Computed values

InAl₃N₄ in Cm, monoclinic
functional: DFT-PBEsol
calculated smallest direct gap: 2.061 eV

HgPSeS₂, freestanding sheet, at the lattice parameters of HgSbSeS₂
functional: HSE06@PBE
calculated smallest direct gap: 2.670 eV

half-Heusler lithium zinc phosphide
functional: DFT-PBE
calculated smallest direct gap: 1.481 eV

Cd₃ZnTe₂Se₂ in Cmm2, orthorhombic, uniaxially strained by +1.5% along [010], zero transverse strain
functional: B3LYP
calculated smallest direct gap: 1.819 eV

Tl3SbS3 in R3m, +2.25% uniaxial strain along [11-20]
functional: GW (G0W0@PBE)
calculated smallest direct gap: 1.750 eV

hexagonal GST-147
functional: HSE06@PBE
remark: doubtful: the step to a band edge, which was taken from another method's bands, may not hold here
calculated smallest direct gap: 0.273 eV

Zn₂TiSnO₆ in C2/m, monoclinic
functional: PBE0
calculated smallest direct gap: 4.618 eV

yttrium tantalate in P4̄m2, tetragonal
functional: DFT (LDA)
calculated smallest direct gap: 2.760 eV
observed: YTaO4 (C2/c): optical gap = 5.0 eV (single crystal, absorption edge from Tauc plots of polarized transmittance)

zinc-blende cadmium telluride in F4̄3m, cubic
functional: GW (G0W0@PBEsol)
calculated smallest direct gap: 1.133 eV
observed: band gap = 1.44 eV

CaF2 in Fm-3m, +6.75% shear strain between [001] and [110]
functional: GW (G0W0@PBE)
calculated smallest direct gap: 10.87 eV
observed: unstrained CaF2 (fluorite, Fm-3m): smallest direct gap = 11.7 eV (single crystal, Γ15-Γ1 interband transition, above exciton peak, reflection spectra)

Y₃InN₄ in R3̄m, rhombohedral
functional: B3LYP
calculated smallest direct gap: 2.937 eV

delafossite AgInO2 in R-3m, +1% biaxial strain in the (0001) plane
functional: LAK
calculated smallest direct gap: 1.835 eV
observed: unstrained AgInO2 (3-layer polytype, R-3m): smallest direct gap = 3.0 eV (powder, diffuse reflectance)

Al3PAs2 in I-4m2, -2.25% uniaxial strain along [100]
functional: GW (G0W0@PBE)
calculated smallest direct gap: 2.384 eV

Hf₃S₅Te, freestanding sheet, in-plane strain: +1.5%, biaxial
functional: DFT-PBEsol
calculated smallest direct gap: 1.504 eV

lanthanum scandate in P3m1, trigonal, at the lattice parameters of LaYO₃
functional: LDA (VWN)
calculated smallest direct gap: 3.476 eV
observed: unstrained LaScO3 (Pnma): band gap = 6.0 eV (onset of optical conductivity)

GeSi3C3Sn in Cm, +3% uniaxial strain along [100]
functional: DFT-PBEsol
calculated smallest direct gap: 0.230 eV

Zn₂Sn₃O₈ in C2/m, monoclinic, at a pressure of 3 GPa
functional: PBE0@PBE
calculated smallest direct gap: 4.076 eV

Cd2HfSnO6 in P4/m
functional: r2SCANh
calculated smallest direct gap: 2.697 eV

CsNaF₂ in R3̄m, rhombohedral
functional: mBJ
calculated smallest direct gap: 7.342 eV

tetragonal perovskite barium titanate, +1% [001] uniaxial strain
functional: DFT-HSE06
calculated smallest direct gap: 3.737 eV
observed: unstrained BaTiO3 (tetragonal, P4mm): smallest direct gap = 3.05 eV (single crystal, 298 K, from k^2 extrapolation, optical absorption edge)

BC₂N in P222₁, orthorhombic, (010) plane strained biaxially by -0.8%
functional: DFT-PBEsol
calculated smallest direct gap: 2.009 eV

Zr₂SiGeO₈ in Pmmm, orthorhombic, (010) plane strained biaxially by -0.5%
functional: HSE06@PBE
calculated smallest direct gap: 3.393 eV

Sr₂HfSnO₆ in C2/m, monoclinic
functional: HSE06@PBE
calculated smallest direct gap: 5.629 eV

HfZrGe₂O₈ in Pmmm, orthorhombic
functional: HSEsol
calculated smallest direct gap: 2.504 eV